Calculated properties

[PET-OMat-S (machine-learned potential)] SrSnP in P-6m2: E_f = -0.49 eV/atom
[GGA-PBEsol] Sr3AsCl3 in Pm-3m, on the lattice of Sr3PCl3: average nearest-neighbor distance = 2.976 Å, mean bond length between the As site and its 6 nearest neighbours = 2.976 Å
[LDA] Cs2HgS2 in Pbam (remark: doubtful): directionally averaged hole effective mass (harmonic mean) = 3.457 mₑ
[MACE-MPA-0 (machine-learned potential)] Cu3Pd5 in I4/mmm: E_f = -0.08 eV/atom
[rigid-ion Morse (force field)] Ba2ZrTiO6 in P4/mmm, at p = 4 GPa: volume = 13.5 Å³ per atom
[GGA-PBE] ZrNbN2 in P-6m2, under biaxial strain of +3% in the (0001) plane, other dimensions fixed (remark: without LO-TO splitting): ω_max(Γ) = 584 cm⁻¹
[PET-MAD-S 1.6 (machine-learned potential)] NbWO5 in I4mm: volume = 18.3 Å³ per atom
[SevenNet-l3i5+D3(BJ) (machine-learned potential)] Sn2ZnO3 in Cmm2, at p = 6 GPa: volume = 14.1 Å³ per atom
[HSE06@PBE] K3Li3PAs in R3m, +1.6% (0001) biaxial strain: theoretical energy gap = 1.70 eV
[PBE+D4] cubic LaAlO3 in Pm-3m, -1% (111) biaxial strain: theoretical smallest direct gap = 3.605 eV; vs experiment: unstrained LaAlO3 (R-3c): band gap = 5.6 eV (single crystal, optical measurement)
[PET-OMat-S (machine-learned potential)] ScGaAl2N4 in Cm (remark: without LO-TO splitting): ω_max(Γ) = 696 cm⁻¹
[GGA-PBEsol] HfCo6Ge4Si2 in P-6m2, +2% (11-20) biaxial strain: density of states N(E) averaged over approximately EF ± 0.4 eV = 0.726 states/eV per atom, energy relative to the unstrained structure = 13.13 meV atom⁻¹, average of the two in-plane principal stresses (tension taken as positive) = 8.286 GPa
[rigid-ion Morse (force field)] SrCu2O2 in I41/amd, +2% (001) biaxial strain (remark: doubtful: it relaxed to a cell whose proportions differ from the given one's by over 8%): energy relative to the unstrained structure = 3.007 meV atom⁻¹, average of the two in-plane principal stresses (tension taken as positive) = 1.668 GPa
[GGA-PBE] TiSi2O6 in C222, -2% uniaxial strain along [100]: theoretical energy gap = 4.19 eV
[GGA-PBE] SnSi5C6 in P3m1: lowest zone-center optical phonon frequency (negative if imaginary) = 93.69 cm⁻¹
[r²SCAN] SrGeTeS6 in P-31m: relative energy E_rel (reference: P312 ordering) = 85.01 meV atom⁻¹
[PET-MAD-S 1.6 (machine-learned potential)] geikielite (MgTiO3) in R-3, at 5 GPa: lowest zone-center optical phonon frequency (negative if imaginary) = 236.7 cm⁻¹
[GGA-PBE] Mg3Bi2 in Pn-3m: crystal density = 5.098 g/cm3, average nearest-neighbor distance = 2.961 Å, a-axis lattice constant = 6.839 Å, mean bond length between the Mg site and its 4 nearest neighbours = 2.961 Å; vs experiment: Mg3Bi2 (P-3m1): density = 5.945 g/cm³ (298 K)
[WC] W2MoO9 in Cmmm, +2% (010) biaxial strain: theoretical smallest direct gap = 0.910 eV
[GGA-PBEsol] ZrSi2N4 in P21/m, on the lattice of GeSi2N4: average nearest-neighbor distance = 1.751 Å, mean bond length between the Zr site and its 4 nearest neighbours = 2.011 Å
[HSEsol] HfSnSe4, two-dimensional structure: theoretical energy gap = 0.25 eV
[GGA-PBEsol] NbO2 in I41/amd: crystal density = 5.948 g/cm3, average nearest-neighbor distance = 2.001 Å, a-axis lattice constant = 4.002 Å, lattice parameter c = 8.708 Å, d_min(Nb–any atom) = 2.001 Å; vs experiment: NbO2 (I41/a): density = 5.9 g/cm³ (X-ray)
[PET-OMat-S+D3(BJ) (machine-learned potential)] W3MoSe6Te2 in Pmm2: volume = 21.2 Å³ per atom
[PET-OMat-S (machine-learned potential)] B3P2Sb in P3m1: lowest zone-center optical phonon frequency (negative if imaginary) = 121.8 cm⁻¹
[GW (G0W0@PBE)] GeSi2O6 in C2, +1.5% (010) biaxial strain: theoretical smallest direct gap = 7.591 eV
[PET-OMat-S (machine-learned potential)] AgCuAu2Sn2 in Immm, -0.75% uniaxial strain along [001]: volume = 19.8 Å³ per atom
[GGA-PBE] cubic LuH2: C44 = 77.62 GPa, Voigt-Reuss-Hill Poisson ratio ν_VRH = 0.223, polycrystalline longitudinal sound velocity = 4.344 km/s, S-wave velocity of the polycrystalline material = 2.593 km/s, Debye temperature derived from elastic moduli = 389.9 K; vs experiment: Debye temperature = 361 K
[LDA] Pb3ZrTi2O9 in Pmm2: theoretical energy gap = 1.91 eV
[LDA] RuCo2PtSi8 in P4/mmm: volume = 13.7 Å³ per atom
[r²SCAN] hexagonal PtPb: density of states N(E) averaged over approximately EF ± 0.2 eV = 0.471 states/eV per atom
[revPBE] Mn2FeCo in P4/mmm, -2% uniaxial deformation along [001]: magnetization M = 1.78 μB/atom
[r²SCAN] InSb in Pmmn (remark: doubtful: it includes the strain energy of another functional's geometry): E_f = -0.03 eV/atom; vs experiment: InSb (cubic, F-43m): formation enthalpy = -30.5 kJ/mol (298 K)